| crystal | space group | case | functional | calculated electronic band gap [eV] | measured |
|---|---|---|---|---|---|
| LuBiAl2O6 | P4/mmm, tetragonal | at 6 gigapascals | r2SCAN meta-GGA | 3.11 | - |
| ZrHf2S4Se2 | P3m1, trigonal | (0001)-plane biaxial strain: +1% | PBE+D3(BJ) | 0.57 | - |
| CdHfO3 | C2/m, monoclinic | - | DFT (PBEsol) | 2.51 | - |
| PbSnSb2 | R3m, rhombohedral | at 3 gigapascals | revPBE+D3 | 0.00 | - |
| NaH2N | I-4 | - | HSE06 hybrid DFT | 3.44 | - |
| GeSe | - | two-dimensional (2D) nanosheet, +0.75% equibiaxial in-plane strain | revPBE | 0.61 | - |
| TiGeSi2O8 | Immm, orthorhombic | - | HSE06 hybrid DFT | 3.43 | - |
| Al3Mn | Pm-3m, cubic | - | r2SCAN meta-GGA | 0.00 | Al3Mn (phase not stated): band gap 0 eV (metallic, no gap) |
| YGaP2 | P3m1 | - | DFT (PBEsol) | 0.72 | - |
| TiWN2 | P-6m2, hexagonal | - | BLYP+SOC | 0.00 | - |
| HfNiSi2 | P4/mmm, tetragonal | - | r2SCAN meta-GGA | 0.00 | - |
| CuNbO3 | R-3c, rhombohedral | -3% uniaxial deformation along [11-20] | B3LYP | 1.53 | unstrained CuNbO3 (C2/m): band gap 2.0 eV |
| HfSi3O8 | P3, trigonal | at 1.5 gigapascals | DFT (PBEsol) | 5.17 | - |
| calcite-type InBO3 | - | - | HSE06@PBE | 4.62 | band gap 5.4 eV (powder) |
| TiVO4 | Cmmm, orthorhombic | +1.5% uniaxial deformation along [001] | DFT (PBE) | 0.00 | - |
| CaMg2Bi2 | P-3m1, trigonal | - | RPBE | 0.39 | - |